Calculated properties

cubic intermetallic Cr$_6$IrRh in #200, biaxially strained by -2% in the (001) plane / r2SCAN / density of states within about 0.2 eV of the Fermi energy: 1.405 states/eV per atom / average in-plane stress (σ$_{xx}$ + σ$_{yy}$)/2 (tensile > 0): -11.19 GPa
orthorhombic intermetallic Pt$_3$Ni$_3$Mg$_2$ in #47 / mBEEF / magnetic moment per atom: 0.33 Bohr magnetons per atom
trigonal Zr$_2$TiSe$_3$Te$_3$ in #156 / PBEsol+DMFT / largest paramagnetic-state d-shell local moment at long times: 0.071 μB / maximum short-time (τ = 0) d-shell moment: 1.522 μB / QP mass enhancement: 1.074
tetragonal K$_2$SnI$_6$ (potassium tin iodide) in #128 / PET-OMat-S (machine-learned potential) (remark: without LO-TO splitting) / highest Γ-point phonon frequency: 149 cm^-1
SnY4S7 in P-3m1, at 1.5 GPa / rev-vdW-DF2 / average volume per atom: 24.2 A^3/atom
orthorhombic intermetallic V$_3$Ga$_3$Al$_2$ in #47 / PBEsol / density of states within about 0.2 eV of the Fermi energy: 0.780 states/eV per atom / polycrystalline shear modulus in the Voigt-Reuss-Hill approximation: 71.04 GPa / VRH-averaged elastic modulus E: 182.6 GPa / isotropic Poisson ratio (VRH): 0.285 / v$_L$ (polycrystal): 6.188 km s⁻¹ / shear sound speed (polycrystalline): 3.391 km s⁻¹
trigonal In$_2$AlN$_2$As in #156, biaxially strained by -2% in the (0001) plane / PBEsol / calculated band gap E$_g$: 0.00 eV
baddeleyite-type TiO$_2$, uniaxially strained by +2% along [010] / HSE06 / calculated smallest valence-to-conduction band gap at the same k-point: 3.956 eV / m$_h$* (harmonic average over directions): 1.003 m0 / E(ε) − E(0): 3.488 meV/atom / uniaxial stress (+ tensile, − compressive): 6.123 GPa; vs measured: unstrained TiO2 (anatase, I41/amd): smallest direct gap = 3.98 eV (experiment quoted from earlier work), hole mass = 0.8 m_e (298 K)
rhombohedral IrIn$_6$O$_{12}$ (iridium indium oxide) in #148, uniaxially strained by +0.5% along [0001] / r2SCAN / E(ε) − E(0): 0.135 meV/atom / uniaxial stress (+ tensile, − compressive): 0.927 GPa
rhombohedral PtSSe in #166, ordered R$\bar{3}$m structure with 25% unlike-atom pairs / rev-vdW-DF2 / density of states within about 0.4 eV of the Fermi energy: 0.179 states/eV per atom
cubic Ca$_3$CoO (calcium cobalt oxide) in #221, two-up, one-down spin sequence / HSE06 (remark: doubtful) / total energy relative to the calculation initialised with parallel magnetic moments: 32.22 meV per Co atom
orthorhombic intermetallic MoNiAg$_2$Al$_6$ in #38, uniaxially strained by -3% along [100] / LDA / density of states within about 0.2 eV of the Fermi energy: 0.367 states/eV per atom
Al4N2AsSb in Pmm2, +1% biaxial strain in the (100) plane / LDA / calculated band gap E$_g$: 0.00 eV
trigonal Zr$_2$SnS$_2$Se$_4$ in #156 / PET-OMat-S (machine-learned potential) (remark: doubtful: it includes the strain energy of another functional's geometry) / enthalpy of formation: -1.07 eV atom⁻¹
rhombohedral C$_3$H$_{12}$GaN in #160 / LDA (remark: doubtful) / conduction-band effective mass: 1.81 m0
PtPdV6Si4 in Pm / optB88-vdW / density of states within about 0.4 eV of the Fermi energy: 0.744 states/eV per atom
orthorhombic intermetallic CrAu$_2$ in #62, pressurized to 6 GPa / HSE06 / calculated band gap E$_g$: 0.00 eV
triclinic C$_{16}$H$_4$Cl$_4$Bi$_4$ in #2 / rVV10 / density of states within about 0.4 eV of the Fermi energy: 0.080 states/eV per atom
BaPb2Hf3O9 in Cmmm / r2SCAN (remark: doubtful) / m$_h$* (harmonic average over directions): 1.698 m0
Sn5Si3Ge2 in Cm / HSE03 / density of states within about 0.2 eV of the Fermi energy: 0.019 states/eV per atom
alpha-Zn$_3$P$_2$ / mBJ / calculated band gap E$_g$: 1.34 eV; vs measured: band gap = 1.5 eV (tetragonal, direct)
monoclinic TaZrW$_2$C$_4$ (tantalum zirconium tungsten carbide) in #10 / PET-OMAD-S (machine-learned potential) / average volume per atom: 10.9 A^3/atom
orthorhombic intermetallic Rh$_6$PdPt in #65 / r2SCAN / D$_{calc}$: 13.58 g/cm3 / avg. NN distance r$_{NN}$: 2.704 Å / lattice parameter a: 5.415 Å / unit-cell edge length b: 7.669 Å / c-axis lattice parameter: 5.413 Å / average Pd-site bond length (12 nearest neighbors): 2.709 Å
monoclinic ZrWS$_3$Se in #6, [001] axis strained by +4.5%, remaining dimensions unchanged / rev-vdW-DF2 / density of states within about 0.2 eV of the Fermi energy: 0.625 states/eV per atom / E(ε) − E(0): 17.37 meV/atom / uniaxial stress (+ tensile, − compressive): 5.884 GPa
monoclinic intermetallic Mo$_4$Rh$_8$Co$_3$Ni in #8 / HSE06 / magnetic moment per atom: 0.42 Bohr magnetons per atom
tetragonal PbHfN$_2$ (lead hafnium nitride) in #129 / MS2 / conduction-band effective mass: 0.18 m0
CuO in C2/m / r2SCAN / unit-cell edge length b: 2.815 Å / c-axis lattice parameter: 5.559 Å / D$_{calc}$: 6.673 g/cm3 / lattice angle β of the conventional cell: 115.7 deg; vs measured: CuO (C2/c): density = 6.4 g/cm³ (293 to 298 K)
orthorhombic intermetallic Mo$_3$Rh$_4$Ni in #35 / OFR2 / average volume per atom: 13.9 A^3/atom
tetragonal Cs$_2$HfClBr$_5$ in #107 / OFR2 / average volume per atom: 33.8 A^3/atom
tetragonal intermetallic Np$_2$Rh$_2$Al in #127 / optPBE-vdW / enthalpy of formation: -0.39 eV atom⁻¹
orthorhombic intermetallic Cr$_3$Fe$_5$ in #65 / LDA / density of states within about 0.2 eV of the Fermi energy: 1.364 states/eV per atom / spin polarisation near the Fermi level: -8.61 % / largest single-site spin moment (m$_{max}$): 0.383 μB
K2YBiS4 in P2/m / PBEsol / enthalpy of formation: -1.38 eV atom⁻¹